Calculated properties

compound & space group & case & theory & remark & result & measured \\
\hline
ordered Si$_{0.5}$Ge$_{0.5}$ & Pmm2 & +3% biaxial strain parallel to (001), zero out-of-plane strain & Tersoff (force field) & - & strain-induced change in total energy 22.34 meV atom⁻¹; mean biaxial stress (tension positive) 5.260 GPa & - \\
NbTaCSi & R3m & - & MACE-MPA-0 (machine-learned potential) & - & G$_{H}$ 52.49 GPa; Hill-averaged Young's modulus 143.3 GPa; stiffness matrix element C11 279.0 GPa; stiffness matrix element C12 138.7 GPa; stiffness matrix element C13 137.2 GPa; stiffness matrix element C33 217.4 GPa & - \\
ordered Ge$_{0.25}$Si$_{0.75}$O$_{2}$ & C2 & - & r2SCAN & doubtful: it includes the strain energy of another functional's geometry & enthalpy of formation -2.72 eV atom⁻¹ & - \\
Pb$_{3}$Hf$_{2}$TiO$_{9}$ & P4/mmm & - & SevenNet-l3i5 (machine-learned potential) & - & enthalpy of formation -2.45 eV atom⁻¹ & - \\
MnOTe & Imm2 & -2% (001) biaxial strain & MACE-MPA-0 (machine-learned potential) & doubtful & strain-induced change in total energy 0.655 meV atom⁻¹; mean biaxial stress (tension positive) -0.362 GPa & - \\
Al2PAs & R3m & - & PBE & - & directional harmonic mean hole mass ⟨1/m$_{h}$*⟩⁻¹ 0.292 m_e & - \\
SnSi$_{5}$ & P3m1 & - & PBEsol & without LO-TO splitting & top zone-centre optical mode 481 1/cm & - \\
BaSrZr$_{2}$O$_{6}$ & P4/mmm & -2.4% biaxial strain parallel to (110), zero out-of-plane strain & MACE-MPA-0+D3(BJ) (machine-learned potential) & - & strain-induced change in total energy 21.22 meV atom⁻¹; mean biaxial stress (tension positive) -10.09 GPa & - \\
ordered SnS$_{0.5}$Se$_{1.5}$ & P$\bar{3}$m1 & - & PBE & doubtful: it includes the strain energy of another functional's geometry & enthalpy of formation -0.05 eV atom⁻¹ & - \\
ordered InSe$_{0.5}$S$_{0.5}$ & - & isolated sheet, uniaxial ε = +1.2% along the shortest lattice translation & HSE06@PBE & - & calculated smallest direct gap 2.265 eV & - \\
barium disilicide & P6/mmm & - & PBEsol & - & average DOS within approximately ±0.2 eV of the Fermi level 0.580 states/eV per atom & - \\
Sb2Te3 & R-3m & +1.5% biaxial strain in the (0001) plane & PBE+D3(BJ) & - & a 4.338 angstrom; c-axis lattice parameter 29.34 angstrom; volumetric mass density 6.524 g/cm^3; average nearest-neighbor distance 3.050 angstrom; shortest center-to-vertex distance in the Sb coordination polyhedron 3.021 angstrom; maximum first-shell Sb–neighbour separation r$_{max}$ 3.163 angstrom & unstrained Sb2Te3 (R-3m): density 6.57 g/cm³; unstrained Sb2Te3 (tetradymite-type, R-3m): a = 4.271, c = 30.476 Å \\
W$_{2}$ReO$_{9}$ & Cmmm & under uniaxial strain of +1.5% in the [100] direction, other dimensions fixed & PBE & doubtful & average DOS within approximately ±0.4 eV of the Fermi level 0.157 states/eV per atom & - \\
InGa$_{2}$Al$_{2}$As$_{5}$ & I$\bar{4}$m2 & +1% (001) biaxial strain & SevenNet-l3i5 (machine-learned potential) & - & V/N 25.2 Å3/atom & - \\
B2 RhAl & Pm-3m & - & LDA & - & stiffness matrix element C44 123.2 GPa; Poisson's ratio (Voigt–Reuss–Hill average) 0.301; longitudinal acoustic velocity (polycrystalline average) 6.587 km/s; shear sound speed (polycrystalline) 3.513 km/s; Debye temperature (elastic) 498.5 K & - \\
VAlO$_{3}$ & R32 & - & r2SCAN & doubtful: it includes the strain energy of another functional's geometry & enthalpy of formation -2.97 eV atom⁻¹ & - \\
titania & P4$_{2}$/nmc & lattice parameters set to HfO$_{2}$ values & LDA & - & calculated bandgap 1.71 eV & unstrained TiO2 (anatase, I41/amd): band gap 3.2 eV \\
Ag$_{2}$Cu$_{7}$Sn$_{3}$ & P3m1 & - & MACE-MPA-0 (machine-learned potential) & - & lowest ω$_{opt}$(Γ) (< 0 if imaginary) -25.52 1/cm & - \\
δ-titanium mononitride & - & pressure: 9 GPa & PBE & - & V/N 9.3 Å3/atom & TiN (Fm-3m) at ambient pressure: volume 9.51 Å³/atom (diffraction) \\
NbMo & R-3m & - & LAK & - & V/N 18.0 Å3/atom & - \\
Zr10AlGaPb6 & P-31m & on the lattice of Zr10AlGaSn6 & r2SCAN & - & average DOS within approximately ±0.4 eV of the Fermi level 0.556 states/eV per atom & - \\
ordered W$_{0.5}$Mo$_{0.5}$S$_{2}$ & P$\bar{6}$m2 & +1% (0001) biaxial strain & GFN1-xTB (tight binding) & doubtful: it relaxed to a cell whose proportions differ from the given one's by over 8%; without LO-TO splitting & top zone-centre optical mode 438 1/cm & - \\
ordered HfGe$_{0.5}$Sn$_{0.5}$ & R3m & - & PBEsol & - & volumetric mass density 7.717 g/cm^3; average nearest-neighbor distance 2.640 angstrom; a 4.213 angstrom; c-axis lattice parameter 23.03 angstrom; average Hf-site bond length (4 nearest neighbors) 2.697 angstrom & - \\
Fe2Co2PtNi & Amm2 & - & MACE-MPA-0 (machine-learned potential) & - & enthalpy of formation -0.03 eV atom⁻¹ & - \\
Cs$_{2}$RbNi$_{3}$F$_{9}$ & P6$_{3}$/mmc & - & PBE+U & - & maximum local spin moment 1.830 Bohr magnetons & - \\
Ba$_{4}$MgZr$_{5}$O$_{15}$ & Cmmm & - & r²SCAN0 & - & calculated bandgap 5.48 eV & - \\
Na$_{3}$AsSe$_{4}$ & P$\bar{4}$2$_{1}$c & +2.25% (001) biaxial strain & PBEsol & - & calculated smallest direct gap 0.425 eV & - \\
KSrZrNbO6 & P4/nmm & - & LDA & doubtful: it includes the strain energy of another functional's geometry & enthalpy of formation -3.44 eV atom⁻¹ & - \\
ordered Cd$_{0.25}$Zn$_{0.75}$Te & P$\bar{4}$3m & - & PBEsol & - & a 6.175 angstrom; volumetric mass density 5.776 g/cm^3; average nearest-neighbor distance 2.658 angstrom & - \\
trirutile-type magnesium tantalate & - & uniaxially strained by +2.4% along [001] & PBEsol & - & average transverse strain -0.699 % & - \\
Pb2HfNbO6 & #123 & (001) plane strained biaxially by +1.5%, remaining dimensions unchanged & optB88-vdW & doubtful & strain-induced change in total energy 8.030 meV atom⁻¹ & - \\
Sc$_{2}$SeTe$_{2}$ & - & isolated sheet & LDA & - & lowest ω$_{opt}$(Γ) (< 0 if imaginary) 56.57 1/cm & - \\